First-principles data

## Al2PSb (R3m)
revPBE+D3(BJ) results
calculated lowest direct bandgap: 0.499 eV

## ReFePtNi (Pmmm)
SevenNet-l3i5 (machine-learned potential) results
remark: not the ground state; doubtful: it relaxed to a cell whose proportions differ from the given one's by over 8%
heat of formation: -0.01 eV/atom

## CdHgSTe (P4/mmm), on the lattice of GeHgSTe
DFT-PBE results
calculated band gap E$_{g}$: 0.00 eV

## Sn$_{2}$Zn$_{3}$O$_{5}$ (R3m)
SevenNet-0 (machine-learned potential) results
remark: without LO-TO splitting
highest phonon wavenumber at q = 0 (without LO–TO splitting): 500 cm⁻¹

## Pd$_{8}$GeSi$_{7}$ (Pm)
DFT-PBE results
density: 7.631 g/cm³
mean nearest-neighbour distance: 2.465 Å
lattice constant a: 5.683 Å
unit-cell edge length b: 3.451 Å
lattice parameter c: 12.43 Å
conventional unit-cell parameter β: 90.00 degrees

## rutile MnF2 (P42/mnm), +3.6% biaxial strain in the (001) plane
LDA+U results
remark: not the ground state
V/N: 13.0 Å^3/atom
expt.: unstrained MnF2 (P42/mnm): volume 13.10 Å³/atom (diffraction)

## Ga$_{6}$Al$_{2}$P$_{7}$As (P3m1), +2.25% biaxial strain in the (0001) plane, other dimensions held
rSCAN results
calculated lowest direct bandgap: 1.415 eV

## AlB2-type TiB2 (P6/mmm)
DFT-PBE results
V/N: 8.5 Å^3/atom
expt.: volume 8.59 Å³/atom (diffraction)